defect chalcopyrite cadmium indium telluride by HSEsol => computed smallest direct gap 1.65 eV, density 5.84 g/cm3, decomposition energy (negative if stable) -18 meV/atom [experimental value: smallest direct gap 1.25 eV (293 K, unpolarized, optical absorption), density 5.9 g/cm³ (defect chalcopyrite)]
Li2VIO7 in P-1 by r2SCAN+U => computed smallest direct gap 2.72 eV
LiPbAcO4 in P4/nmm by HSE => computed smallest direct gap 1.87 eV
BaBiO2Cl in P4/mmm by HSE => computed smallest direct gap 3.18 eV [experimental value: BaBiO2Cl (Cmcm): band gap 3.71 eV (powder, UV-vis diffuse reflectance)]
Fe2O(AsO4) in C2/c by HSE => computed smallest direct gap 1.40 eV, density 4.60 g/cm3
cotunnite-type stannous chloride in Pnma by HSE => computed smallest direct gap 4.22 eV, computed band gap with SOC 3.88 eV [experimental value: band gap 3.9 eV, band gap 3.9 eV (300 K, diffuse reflectance)]
RbSmO2 in R-3m by r2SCAN+rVV10 (remark: 4f levels left out) => computed smallest direct gap 3.99 eV
LuBiO2Se in Cmcm by HSE => computed smallest direct gap 2.77 eV
CsRb2Ag3P2 in R-3m by HSEsol => computed smallest direct gap 1.94 eV, density 5.00 g/cm3, decomposition energy (negative if stable) -13 meV/atom
Si6C8N3F15 in P3 by r2SCAN+rVV10 => computed smallest direct gap 0.22 eV
RuAsP in Pmn21 by r²SCAN => computed smallest direct gap 1.05 eV
K2Ag2SnS4 in Fddd by HSE => computed smallest direct gap 2.58 eV